Calculated properties

Compound & Symmetry & System & Theory & Remark & Result & measured \\
\hline
hcp Ir & P6$_3$/mmc & - & MS2 & - & atomic volume 14 Å3/atom & Ir (Fm-3m): volume = 14.15 Å³/atom (diffraction) \\
hexagonal N$_3$TaTiW & P$\bar{6}$ & - & DFT-PBEsol & doubtful & D(E) averaged from about 0.2 eV below to about 0.2 eV above E$_F$ 0.130 states/eV per atom & - \\
trigonal LaO$_3$Y & P$\bar{3}$m1 & biaxially strained by +3.6% in the (0001) plane, cell otherwise fixed & HSE06@PBE & - & calculated electronic band gap 5.5 eV & - \\
BrClNi & - & freestanding sheet & DFT-PBE & doubtful & ionisation energy 5.7 eV & - \\
bct Si & I4/mmm & - & DFT-HSE06 & doubtful: the step to a band edge, which was taken from another method's bands, may not hold here & calculated electronic band gap 0.8 eV & Si (phase not stated): band gap = 1.1 eV (indirect, bulk) \\
cubic AgMgSnZn & F$\bar{4}$3m & - & DFT-PBE & - & D(E) averaged from about 0.2 eV below to about 0.2 eV above E$_F$ 0.462 states/eV per atom; mean carrier speed at the Fermi energy 10.45 10⁵ m/s & - \\
PbSi7C8 & P3m1 & at 5 GPa & DFT-PBEsol & - & atomic volume 11 Å3/atom & - \\
orthorhombic ordered MoSe$_{1.5}$Te$_{0.5}$ & Pmm2 & biaxially strained by -2.25% in the (010) plane, cell otherwise fixed & DFT (LDA) & - & calculated electronic band gap 0.4 eV & MoSe1.5Te0.5 (alloy, P63/mmc): optical gap = 1.42 eV (1 layer, photoluminescence peak) \\
PdNiAu2Sn4 & P-3m1 & +2.4% biaxial strain in the (0001) plane & DFT-PBEsol & - & strain along the (0001) plane normal -2.218 % & - \\
trigonal ordered In$_{0.125}$Ga$_{0.875}$Te & P3m1 & - & PBEsol+D3(BJ) & doubtful: the gap is so narrow that the bands may be crossed or inverted & calculated minimum vertical band gap 0.257 eV & - \\
rhombohedral InSe & R3m & - & PBE+D3 & - & heat of formation -0.6 eV atom⁻¹ & formation enthalpy = -118 kJ/mol (powder, 298 K, standard enthalpy from Barin's thermochemical tables) \\
HfZrVO6 & P3m1 & - & DFT-r2SCAN & - & calculated electronic band gap 0.0 eV & - \\
tetragonal CuSi$_2$Zr & P4/nmm & - & AM05 & - & D(E) averaged from about 0.2 eV below to about 0.2 eV above E$_F$ 0.401 states/eV per atom & - \\
Hf5CN4 & I4/mmm & - & DFT-PBE & - & D(E) averaged from about 0.2 eV below to about 0.2 eV above E$_F$ 0.289 states/eV per atom & - \\
rhombohedral BiFeO3 & R3c & +1.5% biaxial strain in the (0001) plane & DFT-PBEsol & - & atomic volume 12 Å3/atom & unstrained BiFeO3 (R3c): volume = 12.48 Å³/atom (diffraction) \\
Ta7NbC2N2 & Pm & -3.6% biaxial strain in the (010) plane, other dimensions held & DFT (LDA) & - & D(E) averaged from about 0.4 eV below to about 0.4 eV above E$_F$ 0.347 states/eV per atom & - \\